formula	symmetry	theory	result	measured
Laves phase RbBi2	-	optB86b-vdW	lattice parameter along the a axis 9.554 Å	a = 9.586 Å (cubic MgCu2-type Laves phase, time-of-flight neutron powder diffraction)
γ′-Ni3Al	Pm-3m	revPBE+D3	lattice parameter along the a axis 3.506 Å	a = 3.572 Å (AuCu3 I type (L1_2))
MnGeAs2	I-42d, No. 122	PBEsol	lattice parameter along the a axis 5.730 Å; c lattice constant 10.916 Å	-
Ba2GdNbO6 double perovskite	I4/m, No. 87	revPBE	lattice parameter along the a axis 6.066 Å; c lattice constant 8.659 Å	a = 5.994, c = 8.511 Å (tetragonal)